First-principles data

## monoclinic C12H9NOS2 (P21/c)
SCAN+rVV10 results
harmonic mean of the directional hole effective masses: 1.904 m0

## tetragonal Fe6GaCd (P4/mmm)
r2SCAN results
remark: doubtful: the cell is unstable against strain in DFT
elastic modulus C11: 135.2 GPa
elastic modulus C12: 153.2 GPa
elastic modulus C13: 141.5 GPa
elastic modulus C33: 163.4 GPa
elastic modulus C44: 113.0 GPa

## trigonal PtTiNb2S8 (P3m1)
GFN1-xTB (tight binding) results
calculated band-gap energy: 0.00 eV

## CsCl-type RhIn (Pm-3m)
PET-OMAD-S (machine-learned potential) results
V/N: 16.2 Å³ per atom
expt.: volume = 16.32 Å³/atom (diffraction)

## hexagonal SrAgAl (P-62m), keeping the SrAgIn lattice
r2SCAN results
average DOS within approximately ±0.2 eV of the Fermi level: 0.553 states/eV per atom
elastic modulus C11: 0.77 GPa
elastic modulus C12: 55.99 GPa
elastic modulus C13: 18.34 GPa
elastic modulus C33: 75.00 GPa
elastic modulus C44: 24.58 GPa

## Y2CoNi4Sn3 (P-4m2)
mBEEF results
remark: doubtful
net magnetic moment μ: 0.29 μ_B/atom

## trigonal In3BN2P2 (P3m1)
LDA results
average DOS within approximately ±0.2 eV of the Fermi level: 0.097 states/eV per atom

## trigonal CuLi2IrH6 (P-3m1)
PBEsol results
V/N: 9.4 Å³ per atom

## In4BiS3 (I4/mmm), at 1.5 GPa
HSE06 results
calculated band-gap energy: 0.00 eV

## triclinic C9H6FNO3Te (P-1)
rVV10 results
remark: doubtful: two programs disagree under rVV10
m_e*: 3.18 m0

## HfMo5 (Cmmm)
vdW-DF3-opt1 results
V/N: 16.1 Å³ per atom

## BeCdHgSe3 (P3m1), -0.5% biaxial strain in the (0001) plane
GLLB-SC results
m_e*: 0.09 m0

## monoclinic LiC2Se2 (C2/m)
PBEsol results
Voigt–Reuss–Hill shear modulus: 4.83 GPa
modulus of elasticity (Hill average): 13.22 GPa
isotropic Poisson ratio (VRH): 0.367
longitudinal sound velocity v_l (polycrystalline): 2.729 km s⁻¹
polycrystalline shear wave velocity: 1.252 km s⁻¹
Debye temperature (elastic): 153.9 K

## monoclinic HfAl2F8 (C2/m), biaxial ε_∥ = +1%, (010) plane
SevenNet-0 (machine-learned potential) results
V/N: 14.0 Å³ per atom

## Ca5Bi2O2 (P4/mmm), +1.2% biaxial strain in the (001) plane
GW (G0W0@HSE06) results
calculated band-gap energy: 2.12 eV

## Co6BGa2 (P-62m), spins ferromagnetic
MS-B86bl results
average DOS within approximately ±0.2 eV of the Fermi level: 0.830 states/eV per atom
spin polarization near E_F: -65.15 %
maximum spin magnetic moment on a single atom: 1.539 μB

## Cu3CoPtNi (P4mm)
SevenNet-l3i5 (machine-learned potential) results
V/N: 12.3 Å³ per atom

## Pt2NiAl3 (Ibam)
LDA results
average DOS within approximately ±0.4 eV of the Fermi level: 0.487 states/eV per atom
relative energy vs. P-4m2 ordering: 11.48 meV atom⁻¹

## cubic HfPdPb (F-43m)
HSE06 results
calculated smallest direct gap: 1.658 eV
Voigt–Reuss–Hill shear modulus: 56.48 GPa
modulus of elasticity (Hill average): 147.2 GPa
elastic modulus C11: 184.3 GPa
elastic modulus C12: 94.98 GPa
elastic modulus C44: 66.07 GPa

## monoclinic Ge7Se6Te (C2/m)
PET-OMat-S (machine-learned potential) results
lowest Γ-point phonon frequency excluding acoustic modes (imaginary reported as negative): -103.0 cm⁻¹

## hexagonal Ta4Co3 (P6/mmm)
HSE06 results
remark: doubtful: it includes the strain energy of another functional's geometry
ΔH_f: 0.11 eV atom⁻¹

## rhombohedral InGaN2 (R-3m)
r²SCAN-L results
V/N: 11.1 Å³ per atom

## Ni3Fe2Co2 (Imm2)
r2SCAN results
remark: doubtful: it includes the strain energy of another functional's geometry
ΔH_f: -0.04 eV atom⁻¹

## C4F6 (R-3m), at 6 GPa
LDA results
calculated band-gap energy: 5.67 eV

## monoclinic C3H6CrN2O6 (P21/m), pressurized to 1 GPa
r²SCAN+rVV10 results
lowest Γ-point phonon frequency excluding acoustic modes (imaginary reported as negative): 21.11 cm⁻¹

## Nb4CoPt3Ge4 (Pm)
MS-PBEl results
remark: doubtful: it includes the strain energy of another functional's geometry
ΔH_f: -0.62 eV atom⁻¹

## trigonal Sc2In3YN6 (P3m1)
LDA results
V/N: 12.2 Å³ per atom

## monoclinic InAl2GaAs2Bi2 (Cm)
PBEsol results
V/N: 28.4 Å³ per atom

## cubic CaCrF6 (Fm-3m), keeping the CaTiF6 lattice
vdW-DF-C09 results
average DOS within approximately ±0.2 eV of the Fermi level: 0.954 states/eV per atom
spin polarization near E_F: 100 %
maximum spin magnetic moment on a single atom: 1.806 μB

## orthorhombic Sb2O5 (Cmmm)
SevenNet-0 (machine-learned potential) results
relative energy E_rel (reference: C2/c structure): 87.56 meV atom⁻¹

## orthorhombic Ir4SiGe (Pmn21)
TASK results
average DOS within approximately ±0.4 eV of the Fermi level: 0.461 states/eV per atom

## rhombohedral SnZnGe2O6 (R3), ordered R3 structure with 29% unlike-atom pairs
PBEsol results
ΔH_f: -1.45 eV atom⁻¹